First-principles data

When La2Pd2Zn15 (R-3m) is calculated with r2SCAN, the unscreened Drude plasma frequency ħω_p is 3.76 eV, the minimum unscreened plasma energy over polarizations is 3.37 eV, the lowest-energy plasmon is 12.53 eV, the LSPR quality factor −ε′/ε″ (λ = 633 nm) is 0.42, the solar absorptance at zero transmittance is 31 % and the fraction of daylight transmitted by a 10-nm-thick film is 21 %.
We ran r2SCAN on Ni8Au (I4/mmm) and found that its unscreened Drude plasma frequency ħω_p is 6.42 eV, its minimum unscreened plasma energy over polarizations is 6.22 eV, its LSPR quality factor −ε′/ε″ (λ = 633 nm) is 0.92, its solar absorptance at zero transmittance is 26 %, its fraction of daylight transmitted by a 10-nm-thick film is 23 % and its width of the hyperbolic frequency range is 0.00 eV.
When Rh2In (Pnma) is calculated with r2SCAN, the unscreened Drude plasma frequency ħω_p is 3.36 eV, the minimum unscreened plasma energy over polarizations is 3.01 eV, the LSPR quality factor −ε′/ε″ (λ = 633 nm) is 0.54, the solar absorptance at zero transmittance is 33 %, the fraction of daylight transmitted by a 10-nm-thick film is 21 % and the width of the hyperbolic frequency range is 0.00 eV.
We ran r2SCAN on La4B3C4 (P2/m) and found that its unscreened Drude plasma frequency ħω_p is 2.41 eV, its minimum unscreened plasma energy over polarizations is 2.01 eV, its lowest-energy plasmon is 12.09 eV, its solar absorptance at zero transmittance is 63 %, its fraction of daylight transmitted by a 10-nm-thick film is 53 % and its width of the hyperbolic frequency range is 0.00 eV.
When Y4Pd12P (Im-3m) is calculated with r2SCAN, the unscreened Drude plasma frequency ħω_p is 2.95 eV, the lowest-energy plasmon is 10.08 eV, the solar absorptance at zero transmittance is 47 %, the fraction of daylight transmitted by a 10-nm-thick film is 19 % and the mean ε2 over 800–2500 nm (interband only, no Drude term) is 28.
We ran r2SCAN+rVV10 on Ba7Sb3O2 (I4/mmm) and found that its unscreened Drude plasma frequency ħω_p is 1.84 eV, its minimum unscreened plasma energy over polarizations is 1.26 eV, its lowest-energy plasmon is 1.03 eV, its spectral width of the transmission window above the plasmon is 0.00 eV, its solar absorptance at zero transmittance is 71 % and its fraction of daylight transmitted by a 10-nm-thick film is 53 %.
When Mg8Au2Ga3 (Cmmm) is calculated with r2SCAN, the unscreened Drude plasma frequency ħω_p is 4.94 eV, the minimum unscreened plasma energy over polarizations is 4.43 eV, the lowest-energy plasmon is 11.35 eV, the LSPR quality factor −ε′/ε″ (λ = 633 nm) is 1.2, the solar absorptance at zero transmittance is 24 % and the fraction of daylight transmitted by a 10-nm-thick film is 25 %.
We ran r2SCAN on Rh4SiB (C2/c) and found that its unscreened Drude plasma frequency ħω_p is 4.14 eV, its minimum unscreened plasma energy over polarizations is 3.88 eV, its lowest-energy plasmon is 20.33 eV, its LSPR quality factor −ε′/ε″ (λ = 633 nm) is 0.42, its solar absorptance at zero transmittance is 36 % and its fraction of daylight transmitted by a 10-nm-thick film is 27 %.
We ran r2SCAN on Sc3Ag4Zn4 (Immm) and found that its unscreened Drude plasma frequency ħω_p is 4.05 eV, its minimum unscreened plasma energy over polarizations is 2.68 eV, its lowest-energy plasmon is 11.47 eV, its LSPR quality factor −ε′/ε″ (λ = 633 nm) is 0.79, its solar absorptance at zero transmittance is 35 % and its fraction of daylight transmitted by a 10-nm-thick film is 38 %.
When NbRhIrCu (F-43m) is calculated with r2SCAN, the unscreened Drude plasma frequency ħω_p is 2.90 eV, the lowest-energy plasmon is 14.25 eV, the solar absorptance at zero transmittance is 40 %, the fraction of daylight transmitted by a 10-nm-thick film is 16 % and the mean ε2 over 800–2500 nm (interband only, no Drude term) is 49.
When Ca2IrZn6 (P-3m1) is calculated with r2SCAN, the unscreened Drude plasma frequency ħω_p is 4.57 eV, the minimum unscreened plasma energy over polarizations is 4.43 eV, the lowest-energy plasmon is 12.06 eV, the LSPR quality factor −ε′/ε″ (λ = 633 nm) is 0.53, the solar absorptance at zero transmittance is 32 % and the fraction of daylight transmitted by a 10-nm-thick film is 25 %.
When MgPdPtZn (I-4m2) is calculated with r2SCAN, the unscreened Drude plasma frequency ħω_p is 6.93 eV, the minimum unscreened plasma energy over polarizations is 5.98 eV, the lowest-energy plasmon is 15.99 eV, the LSPR quality factor −ε′/ε″ (λ = 633 nm) is 0.63, the solar absorptance at zero transmittance is 31 % and the fraction of daylight transmitted by a 10-nm-thick film is 33 %.
We ran r2SCAN on CaCo2As2 (I4/mmm) and found that its unscreened Drude plasma frequency ħω_p is 4.18 eV, its minimum unscreened plasma energy over polarizations is 3.91 eV, its lowest-energy plasmon is 17.78 eV, its LSPR quality factor −ε′/ε″ (λ = 633 nm) is 0.01, its solar absorptance at zero transmittance is 49 % and its fraction of daylight transmitted by a 10-nm-thick film is 34 %. As measured, CaCo2As2 (I4/mmm) has a plasma energy of 3.22 eV (single crystal, in the basal plane, 300 K, ab-plane reflectance).
When YAg6Ga2 (P4/mmm) is calculated with r2SCAN, the unscreened Drude plasma frequency ħω_p is 5.61 eV, the minimum unscreened plasma energy over polarizations is 5.54 eV, the lowest-energy plasmon is 10.51 eV, the LSPR quality factor −ε′/ε″ (λ = 633 nm) is 1.3, the solar absorptance at zero transmittance is 26 % and the fraction of daylight transmitted by a 10-nm-thick film is 39 %.
We ran r2SCAN on Y2NiAu (Amm2) and found that its unscreened Drude plasma frequency ħω_p is 4.11 eV, its minimum unscreened plasma energy over polarizations is 3.16 eV, its lowest-energy plasmon is 12.38 eV, its LSPR quality factor −ε′/ε″ (λ = 633 nm) is 0.23, its solar absorptance at zero transmittance is 38 % and its fraction of daylight transmitted by a 10-nm-thick film is 28 %.
When Hf6IrSn (R-3) is calculated with r2SCAN, the unscreened Drude plasma frequency ħω_p is 2.58 eV, the minimum unscreened plasma energy over polarizations is 2.33 eV, the lowest-energy plasmon is 16.51 eV, the solar absorptance at zero transmittance is 43 %, the fraction of daylight transmitted by a 10-nm-thick film is 21 % and the width of the hyperbolic frequency range is 0.00 eV.
We ran r2SCAN on Cu2Al3 (R-3m) and found that its unscreened Drude plasma frequency ħω_p is 7.11 eV, its minimum unscreened plasma energy over polarizations is 5.51 eV, its lowest-energy plasmon is 16.11 eV, its LSPR quality factor −ε′/ε″ (λ = 633 nm) is 0.77, its solar absorptance at zero transmittance is 22 % and its fraction of daylight transmitted by a 10-nm-thick film is 15 %.
When Nb2MoRu5B2 (P4/mbm) is calculated with r2SCAN, the unscreened Drude plasma frequency ħω_p is 3.52 eV, the minimum unscreened plasma energy over polarizations is 1.28 eV, the solar absorptance at zero transmittance is 42 %, the fraction of daylight transmitted by a 10-nm-thick film is 10 %, the width of the hyperbolic frequency range is 0.53 eV and the mean ε2 over 800–2500 nm (interband only, no Drude term) is 18.
We ran r2SCAN on Sc6Rh5Ir (Cmmm) and found that its unscreened Drude plasma frequency ħω_p is 4.03 eV, its minimum unscreened plasma energy over polarizations is 3.95 eV, its lowest-energy plasmon is 11.09 eV, its LSPR quality factor −ε′/ε″ (λ = 633 nm) is 0.67, its solar absorptance at zero transmittance is 40 % and its fraction of daylight transmitted by a 10-nm-thick film is 46 %.
When NiIrSi2 (Pmc2_1) is calculated with r2SCAN, the unscreened Drude plasma frequency ħω_p is 3.72 eV, the minimum unscreened plasma energy over polarizations is 2.56 eV, the lowest-energy plasmon is 21.30 eV, the solar absorptance at zero transmittance is 53 %, the fraction of daylight transmitted by a 10-nm-thick film is 27 % and the width of the hyperbolic frequency range is 0.00 eV.
When Ag8Si (I4/mmm) is calculated with r2SCAN, the unscreened Drude plasma frequency ħω_p is 6.30 eV, the minimum unscreened plasma energy over polarizations is 6.03 eV, the LSPR quality factor −ε′/ε″ (λ = 633 nm) is 2.0, the solar absorptance at zero transmittance is 19 %, the fraction of daylight transmitted by a 10-nm-thick film is 37 % and the width of the hyperbolic frequency range is 0.00 eV.
We ran r2SCAN on Mo2Pt (I4_1/amd) and found that its unscreened Drude plasma frequency ħω_p is 4.85 eV, its minimum unscreened plasma energy over polarizations is 3.71 eV, its lowest-energy plasmon is 13.23 eV, its LSPR quality factor −ε′/ε″ (λ = 633 nm) is 0.32, its solar absorptance at zero transmittance is 30 % and its fraction of daylight transmitted by a 10-nm-thick film is 14 %.
We ran r2SCAN on Cu2Co3PdSe8 (R3m) and found that its unscreened Drude plasma frequency ħω_p is 2.82 eV, its minimum unscreened plasma energy over polarizations is 2.76 eV, its lowest-energy plasmon is 19.98 eV, its solar absorptance at zero transmittance is 49 %, its fraction of daylight transmitted by a 10-nm-thick film is 26 % and its width of the hyperbolic frequency range is 0.00 eV.
When Pd3Cu4Au2 (C2/m) is calculated with r2SCAN, the unscreened Drude plasma frequency ħω_p is 5.88 eV, the minimum unscreened plasma energy over polarizations is 5.14 eV, the LSPR quality factor −ε′/ε″ (λ = 633 nm) is 0.55, the solar absorptance at zero transmittance is 33 %, the fraction of daylight transmitted by a 10-nm-thick film is 28 % and the width of the hyperbolic frequency range is 0.00 eV.